DFT results

According to N12-SX, CaNb$_{2}$S$_{6}$ in C2/m (-3% uniaxial strain along [100]) has a calculated VBM–CBM gap of 1.77 eV.
According to r2SCANh, KYO$_{2}$ in P6$_{3}$/mmc (at 10 GPa) has a calculated VBM–CBM gap of 5.61 eV.
According to sX-LDA, BaSrAl$_{2}$F$_{10}$ in C2 has a calculated VBM–CBM gap of 9.17 eV.
At the RS-DDH level, RbInMo2O8 in P-3m1 shows a calculated VBM–CBM gap of 7.36 eV.
According to MS2, Ta$_{4}$V$_{6}$GaSi in P-3m1 has a calculated VBM–CBM gap of 0.00 eV.
Experiment gives unstrained Ba2WO5 (Pnma) a band gap of 3.9 eV (powder, UV-vis diffuse reflectance). According to CAM-B3LYP, Ba2WO5 in Pnma (+1.5% shear strain between [001] and [100]) has a calculated VBM–CBM gap of 7.50 eV.
According to PBEsol+DMFT, Co2FeSi in Fm-3m (-1.5% uniaxial strain along [111]) has a calculated VBM–CBM gap of 0.00 eV.
At the GGA-PBEsol level, Pt$_{2}$IrNiSi$_{4}$ in Pm shows a calculated VBM–CBM gap of 0.00 eV.
At the HSE level, Y$_{3}$NbO$_{7}$ in Cmcm (+2.4% biaxial strain in the (001) plane) shows a calculated VBM–CBM gap of 4.45 eV.
In the lab, SnNb2O6 (C2/c) shows an optical gap of 2.33 eV (roughly, with about 2.45 eV in most powders from a flux, at an unstated temperature, by diffuse reflectance). According to HSE, foordite SnNb$_{2}$O$_{6}$ has a calculated VBM–CBM gap of 2.50 eV.
At the GGA-PBEsol level, HfV$_{2}$SiC$_{4}$ in P3m1 (at 8 GPa) shows a calculated VBM–CBM gap of 0.00 eV.
According to GGA-PBEsol, Fe$_{3}$AlInSi$_{3}$ in P-1 (remark: doubtful: the gap is so narrow that the bands may be crossed or inverted) has a calculated VBM–CBM gap of 0.12 eV.
According to HSE06+D3(BJ), Ta₄ReSe₁₀ in Cm, no. 8 has a calculated VBM–CBM gap of 0.00 eV.
According to r²SCAN, Rh2Ag3 in R-3m (at 4 GPa) has a calculated VBM–CBM gap of 0.00 eV.
According to HSE, Zn$_{3}$SnSi$_{2}$O$_{8}$ in C2/m has a calculated VBM–CBM gap of 3.21 eV.
When PtSe2 (1T, P-3m1) is measured, the band gap is 0.62 eV (film, bilayer, scanning tunneling spectroscopy). At the rev-vdW-DF2 level, sudovikovite (PtSe$_{2}$) (+1.12% shear strain between [1-100] and [11-20]) shows a calculated VBM–CBM gap of 0.00 eV.
At the mBJ level, CuAlF$_{4}$ in P-43m shows a calculated VBM–CBM gap of 1.81 eV.
At the DFT-LDA level, In$_{5}$GaAs$_{2}$Sb$_{4}$ in Cm (-0.5% biaxial strain in the (010) plane) shows a calculated VBM–CBM gap of 0.00 eV.
At the HSEsol level, FeNi2Ga in P4/mmm (at 7.5 GPa) shows a calculated VBM–CBM gap of 0.00 eV.
According to DD-PBE0, CuPN2 in I-42d has a calculated VBM–CBM gap of 3.19 eV.
According to HSE06+D3(BJ), C4HClN2S2 in P21/c (at 0.5 GPa) has a calculated VBM–CBM gap of 2.37 eV.
At the mBEEF level, Ti$_{5}$Cu$_{3}$Pt$_{2}$ in P3m1 shows a calculated VBM–CBM gap of 0.00 eV.
According to DFT-LDA, Hf$_{4}$Al$_{3}$ in P6/mmm has a calculated VBM–CBM gap of 0.00 eV.
At the HSE level, Ni$_{3}$Ag$_{6}$InSb in Cm (+1% uniaxial strain along [010], other dimensions held) shows a calculated VBM–CBM gap of 0.00 eV.